Computed values

With r2SCAN, we obtain for Rb₃Mn₂P₂F (I4/mmm) a V/N of 25.2 Å3/atom.

Calculations on FrCuF₃ (C2) with r2SCAN yield a V/N of 17.8 Å3/atom.

Calculations on Mg2TiO4 (Pnma) with HSE06 yield a V/N of 11.2 Å3/atom.

With r2SCAN, we obtain for cerium oxychloride (P4/nmm) a V/N of 19.1 Å3/atom. Measurements on it find a volume of 19.08 Å³/atom (diffraction).